Calculated properties

Experiment gives Ta2C (P-3m1) a volume of 13.77 Å³/atom (293 K, diffraction). At the PET-OMat-S (machine-learned potential) level, Ta₂C (space group P3̄1m, trigonal) shows a mean atomic volume of 14.0 Å^3/atom.
According to PET-OMAD-S (machine-learned potential), Pt₂AgGa (space group Fmmm, orthorhombic) has a mean atomic volume of 15.1 Å^3/atom.
At the PET-OMAD-S (machine-learned potential) level, GeC₃ (space group P4̄m2, tetragonal) shows a mean atomic volume of 8.5 Å^3/atom.
According to HSE, Tl₂MnSnCl₆ (space group R3̄, rhombohedral) (remark: not the ground state) has a mean atomic volume of 29.3 Å^3/atom.
At the vdW-DF-cx level, Sr2Cu2ZnO2S2 (space group I4/mmm) shows a mean atomic volume of 15.6 Å^3/atom.
In experiments on Sr2CuWO6 (I4/m), the volume is 12.40 Å³/atom (diffraction). According to GGA-PBEsol, Sr2CuWO6 (space group I4/m) has a mean atomic volume of 12.2 Å^3/atom.
According to SevenNet-l3i5 (machine-learned potential), AgGaS₂O₈ (space group C2/m, monoclinic) has a mean atomic volume of 13.5 Å^3/atom.
At the r²SCAN level, Sc₂Ni₂Pd₂ZnCd (space group P4̄m2, tetragonal) shows a mean atomic volume of 15.5 Å^3/atom.